Simulation summary

* Pb2Mg3Li (No. 224): r2SCAN meta-GGA shear modulus 17 GPa, Young's modulus 44 GPa
* spinel magnesium indium oxide (No. 227): HSE06 hybrid DFT calculated least direct gap 3.55 eV
* chalcostibite-type copper antimony diselenide: a photodiode's simulation (drift-diffusion, with HSE06's gap and AMSET on r2SCAN's bands) photodiode bandwidth 1.97 GHz, bandwidth-efficiency product 1.97 GHz, saturation current density 297.5 A/cm², quantum efficiency at 780 nm 100 %
* CaAuGa (Pnma), (100) surface: DFT (PBEsol) surface energy 1.0 J/m2
* ZrTe4 (No. 11): r2SCAN meta-GGA formation energy -0.7 eV/atom
* V5GeSi2 (No. 140): r2SCAN meta-GGA bulk modulus 197 GPa
* ZrHfN (No. 156): r2SCAN meta-GGA density 9.85 g/cm³, energy above competing phases 21 meV/atom, cohesive energy 6.99 eV/atom, states at Fermi level 0.86 per eV per atom
* spinel CdY2Te4 (No. 227): r2SCAN meta-GGA net magnetic moment 0.0 μB/atom
* Ga2BaSe4 (No. 66): r2SCAN+rVV10 net magnetic moment 0.0 μB/atom
* CrPb3O6 (No. 36): r2SCAN+U bulk modulus 46 GPa
* sulvanite VCu3S4: Boltzmann equation in r2SCAN share of the lattice thermal conductivity that is tunnelling between modes at 300 K by the Boltzmann equation in r2SCAN 1.21 %, ratio of the best direction's lattice thermal conductivity to the worst's at 300 K by the Boltzmann equation in r2SCAN 1.00, lattice thermal conductivity in r2SCAN at 300 K in the worst direction 8.70 W/(m K), mean width of the phonons, as a share of their frequency, at 300 K by the Boltzmann equation in r2SCAN 1.71 %, mean lattice thermal conductivity at 300 K by the Boltzmann equation in r2SCAN 8.70 W/(m K)
* Sn2CuDy (No. 63): r2SCAN meta-GGA volume 23 Å³/atom
* BeAg2SiTe4 (No. 82): Boltzmann equation in r2SCAN ratio of the best direction's lattice thermal conductivity to the worst's at 300 K by the Boltzmann equation in r2SCAN 1.17, lattice thermal conductivity in its worst direction at 300 K by the Boltzmann equation in r2SCAN 1.42 W/(m K), mean width of the phonons, as a share of their frequency, in r2SCAN at 300 K 2.8 %, mean lattice thermal conductivity at 300 K by the Boltzmann equation in r2SCAN 1.58 W/(m K)
* InAgTeSe (No. 24): r2SCAN's bands fitted to HSE06's (with spin-orbit coupling) band gap of the bands used, in HSE06 with spin-orbit coupling 0.81 eV
* Ag5B3 (No. 140): r2SCAN meta-GGA shear modulus 26 GPa, Young's modulus 72 GPa
* hexagonal perovskite Ru2Ba3NaO9: r2SCAN meta-GGA formation energy -2.1 eV/atom
* infinite-layer FeSrO2: r2SCAN meta-GGA largest atomic moment 3.30 μB, magnetisation 0.00 T, lead of parallel spins over the best other order -141 meV per magnetic atom; vs experimental value: ordered moment 3.6 μB (for Fe, at 10 K, by neutron diffraction, on a powder)
* Ag2In2SeS3 (C2), (110) surface: r2SCAN meta-GGA surface energy 0.4 J/m2
* PbSe3 (No. 11), (101) slab: r2SCAN+rVV10 surface energy 0.2 J/m2
* Cr3GaN (P-4m2): r2SCAN meta-GGA net magnetic moment 0.0 μB/atom
* Ta4BS5 (C2/m): r2SCAN meta-GGA width of the clear window above the lowest plasmon 0.00 eV, width of the hyperbolic range of photon energy 0.69 eV, chroma C* 3, lightness L* 73.2, redness a* -1, yellowness b* -3
* HfZr7 (Immm): isotropic Eliashberg theory in r2SCAN superconducting temperature by isotropic Eliashberg theory 8.9 K
* bismuth niobate (No. 60), (110) slab: r2SCAN+rVV10 surface energy 0.6 J/m2
* PbZr3N (No. 63): Ziman's formula (on r2SCAN's electron-phonon coupling, with PBEsol's spin-orbit correction) rise of the phonon-limited resistivity with temperature at 300 K 0.368 % per K
* ordered Mg0.25Hg0.25Cd0.5S (No. 121): r2SCANh volume 25 Å³/atom
* Rb2Te2 (No. 189): r2SCAN's bands fitted to HSE06's (with spin-orbit coupling) band gap of the bands used, in HSE06 with spin-orbit coupling 0.93 eV
* zinc cyanamide (No. 119): r2SCAN meta-GGA electronic permittivity by r2SCAN 3.50
* Dy3CrO6 (R-3): r2SCAN+U (remark: 4f moments left out; the magnetic order is undecided) net magnetic moment 0.0 μB/atom
* sodium phosphide (No. 194): HSE06+D3 calculated least direct gap 1.41 eV, density 1.96 g/cm³, energy above competing phases -194 meV/atom; vs experimental value: density 1.74 g/cm³ (Na3As type, 298 K)
* black P (Cmce): r2SCAN+rVV10 density 2.61 g/cm³, energy above competing phases 0 meV/atom, cohesive energy 3.55 eV/atom, states at Fermi level 0.00 per eV per atom; vs experimental value: density 2.69 g/cm³ (A17, 293 K), cohesive energy 3.43 eV per atom (black phosphorus)
* Mg3HgTe4 (I-42m): r2SCAN+rVV10 volume 34 Å³/atom
* ordered Sn0.5Ge0.5O2 (No. 65): r2SCAN with independent particles and HSE06's gap Abbe number 35.6, spread of the onset of absorption between polarisations 0.80 eV, electronic permittivity by independent particles 3.77, limiting solar efficiency of a film 500 nm thick 0.3 %, absorption coefficient at 589 nm 0.00 per μm